Calculated properties

At the revTPSS level, Ta3NbC4 [C2/m] shows an average DOS within approximately ±0.2 eV of the Fermi level of 0.336 states/eV per atom.
At the PBEsol+D3 level, 4H-cadmium iodide shows a calculated E_gap of 2.15 eV. Experimentally, it has a band gap of 3.47 eV (an indirect gap, at an unstated temperature, from the absorption edge).
According to r²SCAN, Co3Sn3Si [Cm] (biaxially strained by -1% in the (001) plane) has a first-shell Co bond distance (max.) of 3.057 angstrom and a strain perpendicular to the (001) plane of 1.425 %.
At the GGA-PBE level, LaBiAl2O6 [P4/mmm] shows a lattice parameter along the a axis of 3.804 angstrom, a cell parameter along the c axis of 7.597 angstrom, a calculated density of 7.521 g/cm3 and a mean NN distance of 2.056 angstrom.
At the r²SCAN level, B2 LiHg shows a mean atomic volume of 18.3 Å^3/atom. Experiment gives it a volume of 17.76 Å³/atom (diffraction).
At the MS2 level, WNi2Cu [Fm-3m] shows an average DOS within approximately ±0.2 eV of the Fermi level of 0.764 states/eV per atom and an average Fermi velocity of 2.808 10⁵ m/s.
At the GW (G0W0@PBE) level, rhombohedral germanium selenide [R3m] (remark: doubtful: the step to a band edge, which was taken from another method's bands, may not hold here) shows a calculated Eg (direct) of 0.236 eV. As measured, GeSe (Pnma) has a smallest direct gap of 1.15 eV (single crystal, room-temperature absorption).
According to PET-OMat-S (machine-learned potential), HfZrS2Se2 [C2] has a lowest optical phonon frequency at Γ (imaginary shown as negative) of 40.51 cm^-1.
According to r²SCAN, α-ferric oxide (+4.5% biaxial strain parallel to (0001), zero out-of-plane strain) (remark: doubtful: the run may have ended in a false, metastable or unconverged electronic or spin state) has a harmonic average of the effective mass of holes over crystal directions of 1.812 mₑ and a highest spin moment of any atom of 4.040 Bohr magnetons. When unstrained Fe2O3 (α, R-3c) is measured, the ordered moment is 4.9 μB (for Fe, 4.2 K).
According to r²SCAN, CaMgAsBr [Pmm2] has a harmonic average of the effective mass of holes over crystal directions of 1.797 mₑ.
According to GFN1-xTB (tight binding), In4GaAlN6 [P3m1] (+1% uniaxial strain along [11-20]) has a mean atomic volume of 15.7 Å^3/atom.
At the r2SCAN+rVV10 level, Li5Cl4Br [I4/mmm] (under an applied pressure of 16 GPa) shows a mean atomic volume of 13.2 Å^3/atom.
At the PET-OMat-S (machine-learned potential) level, La2TiO5 [Pnma] (-2% [100] uniaxial strain) shows a mean atomic volume of 15.6 Å^3/atom. When unstrained La2TiO5 (Pnma) is measured, the volume is 15.46 Å³/atom (293 K, diffraction).
According to SevenNet-l3i5 (machine-learned potential), palladium [I4/mmm] has a mean atomic volume of 15.7 Å^3/atom. Experiment gives Pd (Fm-3m) a volume of 14.75 Å³/atom (diffraction).
According to GGA-PBE, a 2D slab of thallium gallium telluride has a calculated E_gap of 0.70 eV.
At the GGA-PBEsol level, PtPd2IrSi4 [Pm] shows a mean Ir-site bond distance (CN = 6) of 2.451 angstrom.